Task: estimate the HSE06 result for a sheet of MoWS4 (both in-plane lattice constants changed by +1%).
Answer: calculated min. direct gap 2.100 eV

Q: What does PBEsol give for CdSbInS4 (I-4, tetragonal)?
A: The calculated min. direct gap is 1.427 eV.

Q: What does HSEsol give for anatase (TiO2)?
A: The calculated min. direct gap is 3.947 eV.
When it is measured, the smallest direct gap is 3.5 eV (anatase).

Q: What does revPBE give for GaScN2 (P3m1, trigonal) ((11-20)-plane biaxial strain: -2%)?
A: The calculated min. direct gap is 2.132 eV.

Task: estimate the LDA result for MgZnO2 (P3m1).
Answer: calculated min. direct gap 1.834 eV
As measured, MgZnO2 (alloy, P63mc) has a band gap of 4.5 eV (film).

Q: What does revPBE+D3(BJ) give for Ag2ClBr (R-3m, rhombohedral) ((0001)-plane biaxial strain: +1.5%)?
A: The calculated min. direct gap is 0.736 eV.

Task: estimate the PBE result for TiSiO4 (Cmmm, orthorhombic) ((001)-plane biaxial strain: +0.75%).
Answer: calculated min. direct gap 1.124 eV

Task: estimate the PBE result for a sheet of PtZrSSe3.
Answer: calculated min. direct gap 0.779 eV

Q: What does PBE give for CdF2 (Pnma)?
A: The calculated min. direct gap is 2.868 eV.
Experiment gives CdF2 (Fm-3m) a smallest direct gap of 8.7 eV.

Q: What does PBEsol give for GaAl3P3As (R3m) (+1.2% uniaxial strain along [0001])?
A: The calculated min. direct gap is 1.681 eV.

Task: estimate the PBE+D3(BJ) result for alpha-cristobalite SiO2 (ε_[110] = +1%, uniaxial).
Answer: calculated min. direct gap 5.507 eV
Experiment gives unstrained SiO2 (P42/mnm) an optical gap of 8.75 eV (single crystal, 290 K, optical absorption threshold).

Task: estimate the HSEsol+SOC result for In2AsP (P-4m2, tetragonal).
Answer: calculated min. direct gap 0.716 eV

Task: estimate the HSE03 result for hexagonal Y2O2S (P-3m1).
Answer: calculated min. direct gap 4.176 eV

Task: estimate the r2SCAN result for In2TeO (Ima2, orthorhombic).
Answer: calculated min. direct gap 1.133 eV

Q: What does HSE06 give for PbGe3Se4 (Cm) (-1% biaxial strain in the (010) plane)?
A: The calculated min. direct gap is 0.524 eV.

Q: What does r2SCAN give for ScLa3O6 (Amm2, orthorhombic)?
A: The calculated min. direct gap is 4.208 eV.

Task: estimate the optB88-vdW result for Sn3Ti2S5Se5 (P3m1, trigonal) (remark: doubtful: the gap is so narrow that the bands may be crossed or inverted).
Answer: calculated min. direct gap 0.108 eV

Q: What does HSE03 give for ZnHg4CdTe6 (Cm, monoclinic)?
A: The calculated min. direct gap is 0.430 eV.

Q: What does PBE0@PBE give for TaBiPb2O6 (I4/m, tetragonal)?
A: The calculated min. direct gap is 3.493 eV.

Q: What does PBE0@PBE give for SiCO4 (C2, monoclinic) (under 5 GPa pressure)?
A: The calculated min. direct gap is 7.765 eV.

Task: estimate the SCAN result for Mg2SSe (P-4m2, tetragonal).
Answer: calculated min. direct gap 3.359 eV

Q: What does HSEsol give for GeSc4Te7 (P-3m1, trigonal)?
A: The calculated min. direct gap is 1.782 eV.

Task: estimate the GW (G₀W₀@PBE) result for Li2BaSe2 (I4/mmm, tetragonal).
Answer: calculated min. direct gap 2.986 eV

Q: What does PBE give for In2LaBO6 (R32, rhombohedral)?
A: The calculated min. direct gap is 1.222 eV.

Q: What does HSE06@PBE give for NbLuO4 (P2/c, monoclinic)?
A: The calculated min. direct gap is 5.682 eV.

Q: What does HSE06@PBE give for LaTa3O9 (C2/m)?
A: The calculated min. direct gap is 4.353 eV.

Task: estimate the WC result for Cs2TlGaCl3F3 (R3m).
Answer: calculated min. direct gap 1.711 eV

Q: What does r2SCAN give for Ti2BiNaO6 (C2/m, monoclinic)?
A: The calculated min. direct gap is 3.230 eV.
When Na0.5Bi0.5TiO3 (alloy, R3c) is measured, the optical gap is 3.03 eV (ceramic, direct-gap Tauc extrapolation, UV-visible Tauc plot).

Task: estimate the r2SCAN result for rutile GeO2 (P42/mnm, tetragonal).
Answer: calculated min. direct gap 2.399 eV
In the lab, it shows a band gap of 4.68 eV (rutile).

Task: estimate the HSE06 result for CsSnClI2 (Pmmm).
Answer: calculated min. direct gap 2.467 eV

Q: What does r2SCAN+rVV10 give for PtHf2S2Se4 (P3m1, trigonal)?
A: The calculated min. direct gap is 1.284 eV.

Q: What does GW (G₀W₀@PBE) give for BN (Fmm2, orthorhombic) (uniaxial [100] strain of +2.4%, laterally clamped)?
A: The calculated min. direct gap is 6.113 eV.
Measurements on BN (hexagonal layered, P63/mmc) find a smallest direct gap of 6.36 eV (film, 300 K, photocurrent excitation spectroscopy).